First-principles data

compound & symmetry & system & theory & remark & result & measured \\
\hline
trigonal ScInCS & P3m1, trigonal & - & RPBE & - & theoretical smallest direct gap 1.142 eV & - \\
tetragonal LaLuAl2O6 & P4/mmm, tetragonal & - & LDA & - & bulk modulus 228 GPa & - \\
rhombohedral InAlMgO4 & R3m, rhombohedral & - & SevenNet-l3i5 (machine-learned potential) & - & bulk modulus 151 GPa & - \\
trigonal RuCoNiSi6 & P3m1, trigonal & uniaxial strain ∥ [11-20]: +2% & PET-OMat-S (machine-learned potential) & - & volume 13.9 Å³/atom & - \\
B1 AlN & - & - & PET-OMat-S (machine-learned potential) & without LO-TO splitting & highest zone-center phonon frequency 410 cm-1 & AlN (F-43m): highest zone-centre phonon = 646 cm⁻¹ (film, infrared spectroscopic ellipsometry) \\
α-CoSO4 & - & biaxial ε∥ = -1.2%, (100) plane & PBE & - & net magnetic moment 0.50 μB/atom & - \\
rhombohedral Al4PAsSb2 & R3m, rhombohedral & - & SevenNet-l3i5 (machine-learned potential) & - & volume 26.0 Å³/atom & - \\
orthorhombic Zn2SeTe & Pmn21, orthorhombic & - & PBEsol & - & bulk modulus 56 GPa & - \\